Simulation summary

According to HSEsol, AuLi2P (space group P63/mmc) has a V/N of 14.9 Å³/atom. According to r²SCAN+rVV10, SrP2O4F4 (space group C2/c) has a V/N of 11.8 Å³/atom. According to HSE06+D3, BiBO3 (space group P6322) has a V/N of 12.9 Å³/atom. As measured, BiBO3 (P21/c) has a volume of 13.07 Å³/atom (diffraction). At the r²SCAN+rVV10 level, Si2CNF (space group Pca21) shows a V/N of 11.4 Å³/atom. According to r²SCAN+U, Na2NiFe2O5 (space group P21/m) has a V/N of 10.3 Å³/atom. At the r²SCAN+rVV10 level, TiBaS3 (space group Cc) shows a V/N of 22.9 Å³/atom. Experiment gives TiBaS3 (P63/mmc) a volume of 22.92 Å³/atom (diffraction). According to r2SCAN, AlCo4Sc3 (space group P4/mmm) has a V/N of 14.5 Å³/atom. At the r2SCAN level, SnLaK (space group Pnma) shows a V/N of 39.2 Å³/atom.